Simulation summary

Formula  Symmetry  Case  expt.  Theory  Remark  Result
cadmium tin carbide Cd₂Sn₂C₃  R3m  -  -  GGA-PBE  doubtful: it includes the strain energy of another functional's geometry  heat of formation 1.1 eV atom⁻¹
YInSi₂O₇  C2  -2% uniaxial deformation along [001]  -  PET-OMat-S (machine-learned potential)  -  ΔE vs. the undeformed cell 1.930 meV/atom; σ_uniaxial (tensile > 0) -2.350 GPa
InGaN2  P3m1  +2% biaxial strain in the (0001) plane  In0.5Ga0.5N (alloy, wurtzite, P63mc): band gap = 1.75 eV (film, 295 K, optical absorption)  GW (G₀W₀@PBEsol)  -  calculated minimum vertical band gap 0.948 eV
SbVSe4  P-6m2  -  -  r2SCAN+rVV10  -  magnetic moment 0.2 μB/atom
Ge3C  P-4m2  -  -  GGA-PBEsol  -  length of lattice vector a 3.621 Å; c lattice constant 10.29 Å; ρ 5.659 g/cm3; nearest-neighbor distance averaged over all atoms 2.191 Å; minimum first-shell distance around Ge 2.077 Å; maximum first-shell Ge–neighbour separation r_max 2.377 Å
ScB₃N₄  Pmm2  fixed AlB₃N₄ cell  -  PBE+D3(BJ)  -  nearest-neighbor distance averaged over all atoms 1.489 Å; average Sc-site bond length (3 nearest neighbors) 1.756 Å
barium titanium fluoride BaTiF₆  R-3  -  -  SCAN  doubtful: it relaxed to a cell whose proportions differ from the given one's by over 8%  volume per atom 16 A^3/atom
strontium iron vanadium oxide Sr₂FeVO₆  P4/mmm  -  -  r²SCAN  -  magnetic moment 0.4 μB/atom
SiGeO₄  Cmmm  +3% uniaxial deformation along [001]  -  GW (G₀W₀@LDA)  -  calculated band gap E_g 4.6 eV
BaAg2PAs  I4mm  -  -  GGA-PBEsol  -  heat of formation -0.5 eV atom⁻¹
WMoS₂Se₂  Pm  (001) in-plane biaxial strain of +1%  -  HSE  doubtful: it includes the strain energy of another functional's geometry  ΔE vs. the undeformed cell 1.919 meV/atom
calcium zirconium lead oxide Ca₂ZrPbO₆  P4/mmm  -  -  MACE-MPA-0 (machine-learned potential)  without LO-TO splitting  highest optical phonon frequency at Γ 748 cm⁻¹
gallium antimonide GaSb  P4/mmm  -  -  GGA-PBE  -  volume per atom 24 A^3/atom
cubic PbHfO₃  -  -  -  GGA-PBE  -  electron effective mass m* 0.28 m0
GaAlPSb  Pm  -  -  GGA-PBE  -  calculated band gap E_g 0.2 eV
CdGeP₂  R3m  -  -  LDA  doubtful  mean Fermi speed 3.710 10⁵ m/s
Mn-Fe compound MnFe₅  P-3m1  (0001) in-plane biaxial strain of +1.5%  -  MACE-MPA-0 (machine-learned potential)  -  ΔE vs. the undeformed cell 5.466 meV/atom; direction-averaged in-plane stress σ_ip (positive for tension) 5.012 GPa
InSbTe3  -  sheet, +0.8% biaxial strain in its plane  -  PBE+D3(BJ)  doubtful  conduction band minimum below the vacuum level 4.9 eV
LiPS₃  C2/m  -  volume = 20.67 Å³/atom (diffraction)  GGA-PBE  -  volume per atom 22 A^3/atom
InBP₂  P3m1  fixed GaBP₂ cell  -  GGA-PBEsol  -  density of electronic states g(E) within roughly 0.2 eV on either side of the Fermi level 0.200 states/eV per atom; mean Fermi speed 3.779 10⁵ m/s
LuScO3  P3m1  -  -  GGA-PBE  -  volume per atom 12 A^3/atom
2H-GaP  -  -  GaP (F-43m): volume = 20.24 Å³/atom (diffraction)  PET-OMAD-S (machine-learned potential)  -  volume per atom 20 A^3/atom
defect chalcopyrite CdGa₂Se₄  I-4  -  volume = 25.28 Å³/atom (diffraction)  GGA-PBEsol  -  volume per atom 25 A^3/atom
hafnium zirconium vanadium nitride HfZr₂VN₄  Pmm2  ISPIN = 1  -  r²SCAN  -  density of electronic states g(E) within roughly 0.4 eV on either side of the Fermi level 0.478 states/eV per atom